{"formula": "MgCr2O4", "sg": "Fd-3m", "xc": "PBE", "K0 [GPa]": 170, "lab value": "bulk modulus 182.5 GPa (normal spinel, literature compression study)"}
{"formula": "CsCoSnO4", "sg": "Pmmn", "xc": "r2SCAN+rVV10", "K0 [GPa]": 85}
{"formula": "Ti4MoGeB2", "sg": "I4/mcm", "xc": "r2SCAN", "K0 [GPa]": 171}
{"formula": "LuNi3B2", "sg": "P6/mmm", "xc": "r2SCAN", "K0 [GPa]": 211}
{"formula": "SrMgNiH4", "sg": "P213", "xc": "r2SCAN", "K0 [GPa]": 52}
{"formula": "Li2NiAl2O5", "sg": "Cm", "xc": "r2SCAN", "K0 [GPa]": 178}
{"formula": "half-Heusler TiCoSb", "sg": "F-43m", "xc": "r2SCAN", "K0 [GPa]": 154}
{"formula": "TlCd2AuTe3", "sg": "Cmcm", "xc": "r2SCAN+rVV10", "K0 [GPa]": 40}
{"formula": "HfBeSi", "sg": "P63/mmc", "xc": "PBE", "K0 [GPa]": 146}
{"formula": "Sc2AlSi2", "sg": "P4/mbm", "xc": "r2SCAN", "K0 [GPa]": 108}
{"formula": "ThCoAl", "sg": "Pnma", "case": "non-spin-polarized", "xc": "r2SCAN", "K0 [GPa]": 103}
{"formula": "YCuZn", "sg": "Pnma", "xc": "r2SCAN", "K0 [GPa]": 81}